Within HSE06, trigonal ordered Hf0.5Ti0.5S2 (P-3m1) (under biaxial strain of +2% in the (0001) plane) is found to have a theoretical band gap of 0.86 eV.
trigonal B3NP2 (P3m1) was studied in GFN1-xTB (tight binding), where its volume equals 10.0 Å³ per atom.
Within r²SCAN+SOC, cubic tin telluride is found to have a volume of 32.2 Å³ per atom. Experimentally, it has a volume of 31.11 Å³/atom (diffraction).
Within GGA-PBEsol, orthorhombic ZrV2N3 (Immm) (lattice fixed to that of ZrTi2N3) is found to have a mean distance to the nearest neighbour of 2.082 Å and a mean distance from the V site to its 6 nearest neighbours of 2.152 Å.
ErNb (P-6m2) was studied in r²SCAN+D3(BJ) (remark: doubtful: it includes the strain energy of another functional's geometry), where its energy of formation equals 0.63 eV per atom.
monoclinic CdZnW2O8 (P2) (+1.2% uniaxial deformation along [100]) was studied in GGA-PBE, where its volume equals 12.4 Å³ per atom.
LaFeIn2 (Cmmm) was studied in MACE-MPA-0 (machine-learned potential), where its shear modulus (Hill average) equals 27.72 GPa, its Young's modulus (Hill average) equals 72.35 GPa, its Poisson's ratio (Hill average) equals 0.305, its longitudinal speed of sound in a polycrystal equals 3.773 km/s, its transverse speed of sound in a polycrystal equals 1.998 km/s and its elastic Debye temperature equals 226.2 K.
Within PET-MAD-S 1.6 (machine-learned potential), cubic Si8Ge7C (F-43m) is found to have a volume of 19.7 Å³ per atom.
orthorhombic In2AlNAs2 (Imm2) was studied in PET-MAD-S 1.6 (machine-learned potential), where its energy of formation equals -0.29 eV per atom.
Within r²SCAN, orthorhombic B5N3As2 (Imm2) is found to have a density of 4.689 g/cm³, a mean distance to the nearest neighbour of 1.648 Å, a lattice constant a of 2.926 Å, a lattice constant b of 14.78 Å, a lattice constant c of 4.028 Å and a mean distance from the N site to its 4 nearest neighbours of 1.665 Å.
SnSeTe (P-3m1) was studied in r²SCAN+rVV10, where its density of states within about 0.2 eV of the Fermi level equals 0.430 states/eV per atom.
Within r²SCAN+rVV10, trigonal hafnium oxide (P-3m1) is found to have a theoretical smallest direct gap of 5.481 eV. When HfO2 (phase not stated) is measured, the smallest direct gap is 5.9 eV.